When ZnMgO2 [P-4m2, tetragonal] (at 4 GPa) is calculated with HSE06@PBE, the calculated electronic band gap is 3.85 eV. Measurements on Mg0.5Zn0.5O (alloy) find a band gap of 4.5 eV (film, metastable solid solution).
We ran DFT-PBE on CdSnAs2 [R-3m] and found that its density of states within about 0.2 eV of the Fermi energy is 0.548 states/eV per atom and its mean carrier speed at the Fermi energy is 7.751 10⁵ m/s.
When VTaTi2Si4 [Pmmm, orthorhombic] (uniaxial strain ε = +2.4% along [100]) is calculated with DFT-PBE, the density of states within about 0.2 eV of the Fermi energy is 0.601 states/eV per atom.
We ran PBE0 on CsBr [P63/mmc] and found that its calculated electronic band gap is 5.94 eV. Experimentally, CsBr (Pm-3m) has a band gap of 7.3 eV.
We ran PET-OMAD-S (machine-learned potential) on CuGaCd [Pmmm] and found that its V/N is 17.6 Å^3/atom.
When InGeSbTe4 [I-4m2, tetragonal] (at 4 GPa) is calculated with DFT-PBEsol, the density of states within about 0.2 eV of the Fermi energy is 0.360 states/eV per atom.
We ran LAK on TiZrSe2Te2 [P2/m, monoclinic] ((001)-plane biaxial strain: -0.8%) and found that its density of states within about 0.2 eV of the Fermi energy is 0.230 states/eV per atom.
When rock-salt HfN is calculated with SCAN, the density of states within about 0.2 eV of the Fermi energy is 0.291 states/eV per atom and the mean carrier speed at the Fermi energy is 11.30 10⁵ m/s.
We ran DFT-r2SCAN on Zn4MgO5 [C2/m, monoclinic] and found that its V/N is 9.6 Å^3/atom.
We ran DFT-PBE on AgLi2 [P6/mmm, hexagonal] and found that its ΔEf is -0.18 eV/atom.
We ran DFT-PBEsol on BaAl2TiO6 [R32] and found that its electron band mass is 1.01 mₑ.
We ran DFT-PBE on Al2PAs [P3m1, trigonal] (at 2 GPa) and found that its a-axis lattice constant is 3.930 angstrom, its unit-cell parameter c is 12.92 angstrom, its density is 3.072 g cm⁻³, its mean nearest-neighbour (NN) spacing is 2.397 angstrom, its minimum distance from P to its nearest neighbors is 2.373 angstrom and its largest P–ligand distance in the first coordination shell is 2.392 angstrom.
When a sheet of GaSe (isotropic in-plane strain of +2%) is calculated with DFT (LDA), the E_vac − E_CBM is 4.27 eV.
We ran SevenNet-0 (machine-learned potential) on Fe6Co2PtNi3 [Pm] (+1.2% biaxial strain in the (001) plane) and found that its V/N is 11.8 Å^3/atom.
We ran DFT-HSE06 on AlFeLa2O6 [Fm-3m, cubic] and found that its magnetization M is 0.30 Bohr magnetons per atom.
We ran MS2 on IrPb [Pm-3m] and found that its calculated electronic band gap is 0.00 eV.
When InScN2 [P3m1, trigonal] ((0001)-plane biaxial strain: +0.75%) is calculated with DFT-PBEsol, the low-frequency dielectric constant is 13.4.
We ran PBE+U on BaMn2O4 [Cmcm] and found that its V/N is 14.8 Å^3/atom.
We ran GFN1-xTB (tight binding) on diamond-structure Si (at 8 GPa) and found that its compression modulus is 129 GPa. Measurements on Si (diamond, Fd-3m) at ambient pressure find a bulk modulus of 98 GPa.
When a sheet of InS is calculated with HSE06@PBE, the E_vac − E_CBM is 3.43 eV.
We ran DFT-r2SCAN on Hf2ZrO6 [Immm] and found that its calculated lowest direct band-gap energy E_dir is 4.009 eV.
We ran DFT-PBEsol on In3GaN4 [P-43m, cubic] (remark: without LO-TO splitting) and found that its top zone-centre optical mode is 596 1/cm.
When zinc-blende AlP [F-43m] (-2.4% biaxial strain in the (110) plane) is calculated with GFN1-xTB (tight binding), the strain energy per atom is 11.31 meV/atom and the half-trace of the in-plane stress tensor (compression negative) is -3.584 GPa.
We ran HSE06@PBE on HfAl2BaO6 [Imm2, orthorhombic] (keeping the SrAl2HfO6 lattice) and found that its calculated lowest direct band-gap energy E_dir is 5.688 eV.
We ran DFT-PBE on rutile (TiO2) (remark: without LO-TO splitting) and found that its top zone-centre optical mode is 769 1/cm. As measured, TiO2 (P42/mnm) has a highest zone-centre phonon of 826 cm⁻¹ (rutile, B2g, highest Raman-active mode).
We ran DFT-PBEsol on CdCaS2O8 [Amm2, orthorhombic] (uniaxial strain ε = +2.4% along [100]) (remark: doubtful) and found that its harmonic mean of the directional hole effective masses is 3.402 mₑ.
We ran DFT (LDA) on SnSiGe2 [P3m1, trigonal] (remark: doubtful: it includes the strain energy of another functional's geometry) and found that its ΔEf is 0.11 eV/atom.
When wurtzite MgS [P63mc] is calculated with DFT-PBE, the V/N is 23.0 Å^3/atom. Measurements on MgS (Fm-3m) find a volume of 17.61 Å³/atom (diffraction).
We ran DFT-PBE on NiAs-type TiAs [P63/mmc] (-0.8% biaxial strain in the (0001) plane) (remark: without LO-TO splitting) and found that its top zone-centre optical mode is 266 1/cm.
When a sheet of BiSbSe2Te (isotropic in-plane strain of +1%) is calculated with PBE0@PBE, the IP is 6.33 eV.
When GeSi2C3 [P63mc] (on the lattice of SnSi2C3) is calculated with PET-OMat-S (machine-learned potential), the Hill-averaged shear modulus GH is 141.8 GPa, the modulus of elasticity (Hill average) is 301.2 GPa, the second-order elastic constant C11 is 320.9 GPa, the second-order elastic constant C12 is 28.17 GPa, the second-order elastic constant C13 is 0.46 GPa and the second-order elastic constant C33 is 332.3 GPa.
We ran DFT-PBE on GaInN2 [P3m1, trigonal] (remark: doubtful: it includes the strain energy of another functional's geometry) and found that its ΔEf is -0.10 eV/atom.